| crystal | space group | expt. | method | remark | average volume per atom [Å^3/atom] |
|---|---|---|---|---|---|
| ZrTi3Ta6Si8 | #1 | - | PBEsol | - | 15.6 |
| MgAgBi | #129 | - | PET-OMat-S (machine-learned potential) | - | 24.3 |
| HfTi2Te3 | #190 | - | PBEsol | - | 21.3 |
| Ca3ScTi2O9 | #164 | - | SevenNet-0 (machine-learned potential) | - | 12.5 |
| ZrVSb | #139 | - | r2SCAN | - | 19.5 |
| Ti4SiC2 | #63 | - | PBEsol | - | 12.4 |
| In3Bi3Te2Se4 | #1 | - | HSE06 | - | 32.4 |
| Sr6TiMnSn2O14 | #38 | - | PBEsol | - | 13.2 |
| La2TiN2S2 | #139 | - | r2SCAN | - | 17.6 |
| Cs2PdTeO6 | #164 | - | SevenNet-0 (machine-learned potential) | - | 20.5 |
| In6Ga2PtO8 | #225 | - | HSE06 | - | 14.8 |
| Pb4MgSe3S2 | P1 | - | r2SCAN | - | 27.0 |
| Fe5Co4Pd | #83 | - | PBEsol | - | 11.5 |
| Mg4ZnCd3S8 | P1 | - | r2SCAN | - | 23.2 |
| YMn3Al2Ga2O12 | #12 | - | HSE06 | not the ground state | 9.5 |
| Cs2TeCl4Br2 | #139 | - | PBEsol | - | 33.1 |
| HfZr5Si3 | #38 | - | r2SCAN | - | 19.7 |
| FeB | #141 | FeB (Pnma): volume 8.23 Å³/atom (300 K, diffraction) | MACE-MPA-0 (machine-learned potential) | - | 7.8 |
| Ga3NP2 | #44 | - | HSE06 | - | 16.9 |
| chalcopyrite ZnGeAs2 | I-42d | volume 22.40 Å³/atom (diffraction) | r2SCANh | - | 22.4 |
| Mg2Cd4SeS4Te | #8 | - | PET-OMAD-S (machine-learned potential) | - | 26.1 |
| SrPb2Se3 | Immm | - | r2SCAN | - | 30.1 |
| LiCu8 | #12 | - | HSE06 | - | 12.1 |
| Cu2HgSnSe4 | #38 | Cu2HgSnSe4 (I-42m): volume 24.25 Å³/atom (diffraction) | SevenNet-0 (machine-learned potential) | - | 25.7 |
| ordered Cs0.375Na0.625Te | #8 | - | PBEsol | doubtful: the cells may differ in a second way, such as a distortion that only some of them made, so their differences needn't come from the stated change | 37.2 |
| Ga4AlBN4Sb2 | #8 | - | r2SCAN+SOC | - | 14.6 |
| Pt4Au | #12 | - | TM | - | 15.4 |
| CdTe | P42/mnm | CdTe (F-43m): volume 34.01 Å³/atom (diffraction) | WC | - | 36.5 |
| TiTa | #65 | - | r2SCAN | - | 17.6 |
| Mn2Ga5 | #127 | volume 15.19 Å³/atom (293 K, diffraction) | SevenNet-l3i5 (machine-learned potential) | - | 14.9 |
| BaH4O2Br2 | #15 | - | PBEsol | - | 15.3 |
| Co2Ni2PdSi10 | #44 | - | PET-OMat-S (machine-learned potential) | - | 13.6 |